First-principles data

Formula & Space group & Case & Method & Cell volume per atom [Å3/atom] & experimental value \\
\hline
KSb3S6 & C2/c & - & DFT-r2SCAN & 28 & - \\
ZnGeF4 & P2_1 & - & DFT-r2SCAN & 15 & - \\
BiIn3Te6 & P1 & - & r2SCAN+rVV10 & 36 & - \\
HfVFe & Imma & - & r2SCAN+rVV10 & 15 & - \\
PtWSe4 & P-3m1 & - & r2SCAN+rVV10 & 24 & - \\
NaMgScWO6 & R3 & - & DFT-r2SCAN & 11 & - \\
Cm6NiSb2 & P-62m & - & DFT-r2SCAN & 28 & - \\
HfTi8PbSi2C6 & P-3m1 & - & DFT-r2SCAN & 13 & - \\
NaLi3N & Fd-3m & - & DFT-r2SCAN & 16 & - \\
CaFe4V2O12 & P63/mmc & - & r2SCAN+U & 12 & - \\
GeSbTe3 & R3m & - & vdW-DF-cx & 29 & - \\
Ba2HfIrO6 & Fm-3m & - & DFT-r2SCAN & 14 & - \\
h-MgO & P63/mmc & - & r2SCAN+rVV10 & 11 & MgO (Fm-3m): volume 9.34 Å³/atom (300 K, diffraction) \\
Ta4Pt5Ge5 & I-4 & - & DFT-r2SCAN & 19 & - \\
CrO(SO4) & C2/c & - & r2SCAN+U & 11 & - \\
SrTiInSi2 & P2_1/m & - & DFT-r2SCAN & 21 & - \\
V8WGe & R-3m & NSP calculation & DFT-r2SCAN & 14 & - \\
Ag5TiS4 & P-1 & - & r2SCAN+rVV10 & 19 & - \\
NiSiO4 & Cm & - & r2SCAN+U & 12 & - \\
BaLa3Y2ScHfO12 & P2_1 & - & DFT-r2SCAN & 15 & - \\
BeGaSiP3 & P1 & - & r2SCAN+rVV10 & 18 & - \\
Ba3HfSe5 & P4/mbm & - & DFT-r2SCAN & 33 & - \\
Nb5N4 & P31m & - & DFT-r2SCAN & 12 & - \\
SnTa2O7 & Pnna & no spin & r2SCAN+rVV10 & 12 & SnTa2O7 (C2/c): volume 11.56 Å³/atom (diffraction) \\